Within GFN1-xTB (tight binding), InB3N3P (space group R3m) is found to have a lowest ω_opt(Γ) (< 0 if imaginary) of 74.63 cm⁻¹.
Within PET-OMAD-S+D3(BJ) (machine-learned potential), HfZr2S2Se4 (space group P3m1) (-1.5% biaxial strain in the (0001) plane) is found to have a cell volume per atom of 21 Å³ per atom.
Within PBEsol, orthorhombic Nb6TaTi (space group Amm2, orthorhombic) (at the lattice parameters of TiTaW6) is found to have a resistivity ρ at 300 K of 28 μΩ-cm.
hexagonal GeMn2 (space group P6_3/mmc, hexagonal) (under biaxial strain of -1% in the (0001) plane) was studied in r2SCAN+rVV10, where its magnetic moment equals 2.1 μB/atom.
Within WC, AuCu3-type Pd3Y is found to have a density of states N(E) averaged over approximately EF ± 0.2 eV of 0.569 states/eV per atom and a mean magnitude of the group velocity on the Fermi surface of 4.123 10⁵ m/s.
Within HSE06, rhombohedral ordered In0.2Ga0.8As0.4Sb0.6 (space group R3m, rhombohedral) (under uniaxial strain of -1.5% in the [0001] direction) is found to have a strain energy per atom of 2.109 meV per atom and a uniaxial stress σ (positive in tension) of -1.636 GPa.
Rh2O3(II)-type diindium trioxide (under uniaxial strain of -0.75% in the [010] direction) was studied in r2SCAN (remark: without LO-TO splitting), where its highest phonon wavenumber at q = 0 (without LO–TO splitting) equals 621 cm⁻¹. In the lab, In2O3 (Ia-3) shows a highest zone-centre phonon of 636 cm⁻¹ (at 10 K, by Raman spectroscopy, on a single crystal).
Within r2SCAN+rVV10, monoclinic AlInSe2Te (space group Cm, monoclinic) (under biaxial strain of +0.8% in the (001) plane) is found to have a density of states N(E) averaged over approximately EF ± 0.2 eV of 0.037 states/eV per atom, a strain energy per atom of 1.270 meV per atom and a mean biaxial stress (tension positive) of 0.967 GPa.
rock-salt lead monotelluride was studied in r2SCAN, where its cell volume per atom equals 35 Å³ per atom. When PbTe (Fm-3m) is measured, the volume is 33.36 Å³/atom (120 K, diffraction).
monoclinic Na3O6ScY2 (space group C2/m, monoclinic) (at the lattice parameters of Y2ScCu3O6) was studied in PBEsol (remark: without LO-TO splitting), where its highest phonon wavenumber at q = 0 (without LO–TO splitting) equals 771 cm⁻¹.
Within PBEsol, rhombohedral BeCd4Te5 (space group R3m, rhombohedral) (under uniaxial strain of -1% in the [0001] direction) (remark: without LO-TO splitting) is found to have a highest phonon wavenumber at q = 0 (without LO–TO splitting) of 466 cm⁻¹.
Within r2SCAN+rVV10+SOC, rhombohedral AgBr2Cs (space group R-3m, rhombohedral) is found to have an electron effective mass of 0.31 m₀.